With SevenNet-l3i5 (machine-learned potential), we obtain for perovskite KTaO3 (+1% (001) biaxial strain) a lowest optical phonon at the zone centre (negative if imaginary) of -151.2 cm⁻¹.
With r2SCAN, we obtain for ordered Hf0.5Zr0.5O2 in No. 119 (+4.5% [110]/[001] shear strain) an energy relative to the unstrained cell of 2.157 meV/atom and a shear stress of 1.105 GPa.
With PET-OMat-S (machine-learned potential), we obtain for wurtzite InSb (under uniaxial strain of +3.6% in the [11-20] direction) (remark: without LO-TO splitting) a top optical phonon of 161 cm-1. In experiments on unstrained InSb (F-43m), the highest zone-centre phonon is 184.8 cm⁻¹.
With HSE06@PBE, we obtain for the cadmium mercury zinc telluride CdHgZn2Te4 in No. 82 (+2.25% [110] uniaxial strain, lateral dimensions fixed) a calculated band gap of 1.21 eV.
Calculations on the indium aluminum oxide InAlO3 in No. 160 with PBE yield an elastic constant C33 of 297.6 GPa, an elastic constant C44 of 102.1 GPa, a Poisson's ratio (Hill average) of 0.295, a longitudinal speed of sound in a polycrystal of 7.260 km/s, a transverse speed of sound in a polycrystal of 3.913 km/s and an elastic Debye temperature of 579.0 K.
Calculations on the nickel gallium sulfide NiGa2S4 in No. 12 (under uniaxial strain of +0.5% in the [010] direction) with TPSS yield a calculated band gap of 0.38 eV. In the lab, unstrained NiGa2S4 (trigonal layered, P-3m1) shows an optical gap of 1.5 eV (single crystal, reflectance with Kramers-Kronig analysis).
With HSE06@PBE, we obtain for the cesium molybdenum sodium fluoride Cs2MoNaF6 in No. 225 (-1.2% (111) biaxial strain) a calculated band gap of 4.32 eV.
With PBE+D3(BJ), we obtain for S in No. 154 a volume of 23.0 Å³/atom. Measurements on S (Fddd) find a volume of 25.76 Å³/atom (298 K, diffraction).
With PBEsol, we obtain for Li4CdGeO4 in C2/m a mean distance from the Cd site to its 2 nearest neighbours of 1.994 Å.
Calculations on the manganese sulfide MnS in No. 166 (-1.2% (0001) biaxial strain) with PBEsol yield a lattice constant a of 3.536 Å, a lattice constant c of 8.751 Å, a density of 4.573 g/cm³, a mean distance to the nearest neighbour of 2.509 Å, a shortest distance from Mn to its first shell of neighbours of 2.509 Å and a longest distance from Mn to its first shell of neighbours of 2.509 Å. Measurements on unstrained MnS (Fm-3m) find a density of 4.04 g/cm³ (293 K).
Calculations on zinc-blende Sn0.5Ge0.5 (under 4.5 GPa) with LDA yield a density of states at the Fermi level of 0.010 states/eV per atom.
With PBE, we obtain for CaSO4 in No. 216 (under uniaxial strain of -0.5% in the [001] direction) an energy relative to the unstrained cell of 0.021 meV/atom and a uniaxial stress, positive in tension of -0.050 GPa.
Calculations on La2ZnGe3Si3 in Amm2 with PBEsol yield an energy of formation of -0.40 eV/atom.
Calculations on 1T-PtSe2 with PBEsol yield a density of states within about 0.2 eV of the Fermi level of 0.253 states/eV per atom.
With PBE, we obtain for NaBiNb2O6 in P4/mmm (at 10 GPa) a density of states within about 0.2 eV of the Fermi level of 0.380 states/eV per atom.
Calculations on the thallium selenide TlSe in No. 221 with LDA yield a bulk modulus of 61 GPa. In the lab, TlSe (TlSe type (TlSe I), I4/mcm) shows a bulk modulus of 26.8 GPa (polycrystal, 298 K, high-pressure X-ray diffraction).
With PBEsol, we obtain for GeSc2Te4 in I-4m2 (remark: without LO-TO splitting) a top optical phonon of 225 cm-1.
With PBEsol, we obtain for ordered MnGa0.5Al0.5 in No. 47 a net moment of 1.21 μB/atom.
Calculations on the barium calcium vanadium oxide BaCaV2O6 in No. 123 (at the lattice parameters of SrCaV2O6) with PBE (remark: doubtful) yield a largest spin moment on one atom of 0.335 μB.
With PET-OMat-S (machine-learned potential), we obtain for the Fe-Pt-Ni compound Fe6PtNi in No. 123 (remark: doubtful: it relaxed to a cell whose proportions differ from the given one's by over 8%) a bulk modulus of 135 GPa.
With B3LYP, we obtain for tetragonal perovskite BaTiO3 a calculated band gap of 3.68 eV. As measured, it has a band gap of 3.3 eV (tetragonal).
With rigid-ion Morse (force field), we obtain for ordered Mg0.5Zn0.5O in No. 15 a volume of 9.3 Å³/atom.
Calculations on luzonite-type In0.25Ga0.75As with r2SCAN yield a volume of 24.2 Å³/atom.
Calculations on tetragonal Tl2Ba2CuO6 ((100) plane strained biaxially by +3%, remaining dimensions unchanged) with PET-OMAD-S (machine-learned potential) yield an energy relative to the unstrained cell of 14.91 meV/atom and a mean in-plane stress, positive in tension of 4.764 GPa.